First-principles data

Q: What does PBEsol+SOC give for Hf4C2GeZn (space group P-6m2)?
A: The volume is 16 A^3/atom.

Task: estimate the r2SCAN+SOC result for NiAs-type TiSb.
Answer: volume 22 A^3/atom
As measured, it has a volume of 22.91 Å³/atom (diffraction).

Q: What does PBEsol give for InGa3Al4As8 (space group R3m)?
A: The volume is 23 A^3/atom.

Task: estimate the r2SCAN+D3(BJ) result for BiNS2Cl6 (space group Immm).
Answer: volume 26 A^3/atom

Q: What does r2SCAN give for Mg2Ga2Sn3 (space group P-1)?
A: The volume is 24 A^3/atom.

Q: What does r2SCAN+D3(BJ) give for BiAs7S12 (space group Pm)?
A: The volume is 22 A^3/atom.

Q: What does LDA give for Cd6S2Se3Te (space group Cm)?
A: The volume is 27 A^3/atom.

Task: estimate the PBEsol result for Pt2NiAgGa4 (space group Pm).
Answer: volume 15 A^3/atom

Q: What does r2SCAN+rVV10 give for α-PbO (-2% uniaxial strain along [100])?
A: The volume is 20 A^3/atom.
As measured, unstrained PbO (P4/nmm) has a volume of 19.64 Å³/atom (2 K, diffraction).

Q: What does r2SCAN give for Cu4CdAl (space group C2/m)?
A: The volume is 13 A^3/atom.

Task: estimate the r2SCAN result for Pb2Hg2SSe3 (space group R3m).
Answer: volume 33 A^3/atom

Q: What does PET-MAD-S 1.6 (machine-learned potential) give for Y3InN2 (space group P63/mmc)?
A: The volume is 19 A^3/atom.

Task: estimate the rVV10 result for C4H5BrAtN3 (space group P-1).
Answer: volume 14 A^3/atom

Q: What does r2SCAN give for Ti4RuAl5 (space group P4/mmm)?
A: The volume is 16 A^3/atom.

Task: estimate the r2SCAN result for alpha-rhombohedral B (+1.6% uniaxial strain along [11-20]).
Answer: volume 7 A^3/atom
Experimentally, unstrained B (R-3m) has a volume of 7.32 Å³/atom (diffraction).

Q: What does r2SCAN give for CrTiF5 (space group Immm)?
A: The volume is 14 A^3/atom.